Al₃PAs₂ (I4̄m2), -1.5% [100] uniaxial strain by RPBE → calculated minimum vertical band gap 1.867 eV
Pb₇S₂Se₅ (C2/m) by mBJ → calculated minimum vertical band gap 0.857 eV
BiSbSe₂Te (P2/m) by HSE → calculated minimum vertical band gap 0.656 eV; vs measured: BiSbSe2Te (tetradymite solid solution, R-3m): band gap = 0.3 eV (77 K, scanning tunneling spectroscopy)
Pb₂WO₅ (C2/m) by r²SCAN → calculated minimum vertical band gap 3.519 eV; vs measured: Pb2WO5 (C2/c): band gap = 3.4 eV (powder, UV/Vis reflectance edge)
InGaAlP₃ (P3m1), +2% (0001) biaxial strain by GGA-PBE → calculated minimum vertical band gap 0.970 eV
HfSiO₄ (Cmmm) by HSE → calculated minimum vertical band gap 3.489 eV
Cs₂SnBr₃I₃ (R3m), -2% (112̄0) biaxial strain by HSE06@PBE → calculated minimum vertical band gap 1.327 eV; vs measured: unstrained Cs2SnBr3I3 (cubic, Fm-3m): band gap = 1.43 eV
ordered Sn₀.₂Si₀.₈C (P3m1), +1.6% (0001) biaxial strain, out-of-plane dimension fixed by PBE0@PBE → calculated minimum vertical band gap 3.927 eV
W₂TeO₉ (Cmmm), -2.4% [001] uniaxial strain by HSE06@PBE → calculated minimum vertical band gap 3.089 eV
HfTiO4 (I41md) by GW (G0W0 from PBE) → calculated minimum vertical band gap 4.109 eV
SrSnO₂ (Cmc2₁) by HSE06@PBE → calculated minimum vertical band gap 1.613 eV
Sn₂ZnO₃ (P4mm) by HSE06@PBE → calculated minimum vertical band gap 2.142 eV
rock-salt PbTe by PBE0 → calculated minimum vertical band gap 1.618 eV; vs measured: smallest direct gap = 0.32 eV (rocksalt, 300 K, direct)
wurtzite CdS (P63mc), +3% biaxial strain in the (0001) plane by HSE06@PBE → calculated minimum vertical band gap 1.859 eV; vs measured: unstrained CdS (P63mc): band gap = 2.42 eV
TaNbS5 (Pmn21) by GGA-PBE → calculated minimum vertical band gap 0.950 eV
PbSrHf₂O₆ (Pmm2) by HSE → calculated minimum vertical band gap 4.646 eV